DFT results

1. MnP (Pnma): r²SCAN maximum local moment m_max 2.64 μB, spontaneous magnetization 0.00 T, absolute spin polarisation at the Fermi level 0.00 %, energy change from FM to the most stable non-FM ordering -29 meV per magnetic atom; vs measured: ordered moment 1.29 μB (for Mn), saturation moment per atom 0.65 μB (saturation moment per Mn atom)
2. CrNi14Ga (P4/mmm): r²SCAN maximum local moment m_max 2.63 μB, spontaneous magnetization 0.35 T, absolute spin polarisation at the Fermi level 70 %, energy change from FM to the most stable non-FM ordering -8 meV per magnetic atom
3. CoPdGe2 (Pmc21): r²SCAN maximum local moment m_max 0.66 μB, spontaneous magnetization 0.00 T, absolute spin polarisation at the Fermi level 0.00 %, energy change from FM to the most stable non-FM ordering -9 meV per magnetic atom
4. Y3Co (Pnma): r²SCAN maximum local moment m_max 0.99 μB, spontaneous magnetization 0.00 T, absolute spin polarisation at the Fermi level 0.00 %, energy change from FM to the most stable non-FM ordering -19 meV per magnetic atom
5. Ni6S5 (Cmc21): r²SCAN maximum local moment m_max 0.56 μB, spontaneous magnetization 0.00 T, absolute spin polarisation at the Fermi level 0.00 %, energy change from FM to the most stable non-FM ordering -8 meV per magnetic atom
6. Zr2Fe2Ni5 (C2/m): r²SCAN maximum local moment m_max 2.65 μB, spontaneous magnetization 0.60 T, absolute spin polarisation at the Fermi level 10 %, energy change from FM to the most stable non-FM ordering 14 meV per magnetic atom
7. SnVO4 (I41md): r2SCAN+U maximum local moment m_max 0.84 μB, spontaneous magnetization 0.00 T, energy change from FM to the most stable non-FM ordering -1 meV per magnetic atom
8. Fe7Pd6 (Pbam): r²SCAN maximum local moment m_max 3.08 μB, spontaneous magnetization 1.48 T, absolute spin polarisation at the Fermi level 48 %, energy change from FM to the most stable non-FM ordering 68 meV per magnetic atom